DFT results

With PBEsol, we obtain for a neutral vacant Ti site (Va_Ti) in tetragonal MgO₄Ti₂ (I4₁/amd) (28-site supercell) an electronic DOS in a window of about ±0.4 eV centered on the Fermi energy of 0.469 states/eV per atom. With vdW-DF-C09, we obtain for a neutral vacant Si site (Va_Si) in rhombohedral zinc silicon nitride (R3m) (28-atom supercell, referenced to the pure elements) (remark: doubtful: it includes the strain energy of another functional's geometry) a ΔE_f of 5.64 eV. Calculations on tetragonal GaIn₅Pt₃ (I-4m2) with PET-OMat-S (machine-learned potential) (remark: without LO-TO splitting) yield a highest phonon wavenumber at q = 0 (without LO–TO splitting) of 158 1/cm. Calculations on N substituting for O (next to 2 Ta and 1 W) in WTaO4 (P-421m) (1 in 16) with PBE yield an energy of substitution of 2.80 eV. Calculations on monoclinic GeP₂Si (Cm) with PET-OMat-S+D3(BJ) (machine-learned potential) yield an enthalpy of formation of -0.07 eV per atom. Calculations on the (100) surface of In2Ga3As5 (C2) (4.6 Å film) with PBEsol yield an E_vac − E_F of 4.88 eV. Calculations on a neutral P vacancy in KNiPS4 (P42/mnm) (28-atom cell) with r2SCAN yield a mean outward relaxation of the nearest neighbours around the defect of -0.322 Å and a largest displacement of a host atom of 1.618 Å. With LDA, we obtain for the (010) surface of InAl4As4Sb (Imm2) (4.1 Å film) an ionization energy of 5.34 eV. Calculations on orthorhombic O₆SnTi₂ (C222) with HSE06 (remark: doubtful: it includes the strain energy of another functional's geometry) yield a mixing enthalpy with respect to P6222 TiO₂ and P6222 SnO₂ of -16.39 meV/atom. With PBE, we obtain for the (110) zinc-blende cadmium telluride surface (11.4 Å thick) a CBM depth below vacuum of 3.88 eV. Measurements on CdTe (zinc blende, F-43m) find an electron affinity of 4.3 eV. Calculations on the (001) surface of rock-salt HfC (Fm-3m) (20.9 Å film) with LDA yield an E_vac − E_F of 4.46 eV. As measured, HfC (Fm-3m) has a work function of 3.47 eV (298 K). Calculations on B4 magnesium oxide with PBE yield a unit-cell parameter a of 3.312 Å and a lattice parameter c of 5.113 Å. Calculations on Hf12As2S19Se3 (R3) (middle pair) with MACE-MPA-0+D3(BJ) (machine-learned potential) yield a pair interaction energy E_int (negative values indicate attraction) of -0.033 eV. With PBEsol, we obtain for orthorhombic GaLi₂ (Cmcm) an enthalpy of formation of -0.31 eV per atom. When it is measured, the formation enthalpy is -73.8 kJ/mol (by direct reaction calorimetry). With LDA+U, we obtain for tetragonal Ba₂CaO₁₂PbTi₄ (I4/mmm) an electron band mass of 0.62 m_0. Calculations on the (111) cubic Al₂Ti surface (Fm-3m) (7.1 Å thick) with PBEsol yield a calculated band gap of 0.00 eV. With PBEsol, we obtain for the (010) monoclinic As₃Br₃Ca₂Si₂ surface (Cm) (4.1 Å thick) a CBM depth below vacuum of 3.47 eV. With PET-MAD-S 1.6 (machine-learned potential), we obtain for tetragonal AgLi₂Sn₂ (I4₁/amd) an enthalpy of formation of -0.33 eV per atom. Calculations on the (11-20) surface of W2MoN3 (P-6m2) (4.3 Å film) with SevenNet-l3i5 (machine-learned potential) yield a surface energy σ of 1.63 J m-2. Calculations on the (111) surface of YPb3 (Pm-3m) (17.0 Å film) with PET-OMat-S (machine-learned potential) yield a surface energy σ of 0.34 J m-2. With r2SCAN, we obtain for the (100) surface of RuCoNiSi6 (Imm2) (7.6 Å film) (remark: doubtful: it includes the strain energy of another functional's geometry) a surface energy σ of 1.66 J m-2. Calculations on NbSe2Br2 (C2/m) with PET-OMAD-S+D3(BJ) (machine-learned potential) yield a mean atomic volume of 22.9 Å³ per atom. Measurements on it find a volume of 25.58 Å³/atom (293 K, diffraction). Calculations on the (111) cubic dibarium silicide surface (Fm-3m) (4.6 Å thick) with r2SCAN yield an ionization energy of 2.11 eV. With vdW-DF-C09, we obtain for a two-dimensional (2D) nanosheet of monoclinic Bi₂S₆SbY (Cm) (1-layer) an enthalpy of formation of -0.90 eV per atom.